DFT results

Experiment gives TiSi (Pnma) a Young's modulus of 214.84 GPa.
Task: estimate the PET-MAD-S 1.6 (machine-learned potential) result for titanium monosilicide (Cmmm).
Answer: shear modulus (Hill average) 56.86 GPa and Young's modulus (Hill average) 149.3 GPa

Experiment gives Lu2Si2O7 (C2/m) a Young's modulus of 198 GPa (beta (type C), ceramic, 300 K, nanoindentation).
Q: What does CHGNet 0.3.0 (machine-learned potential) give for thortveitite-type lutetium disilicate?
A: The shear modulus (Hill average) is 57.52 GPa, the Young's modulus (Hill average) is 152.4 GPa, the Poisson's ratio (Hill average) is 0.325, the longitudinal speed of sound in a polycrystal is 6.005 km/s, the transverse speed of sound in a polycrystal is 3.056 km/s and the elastic Debye temperature is 437.0 K.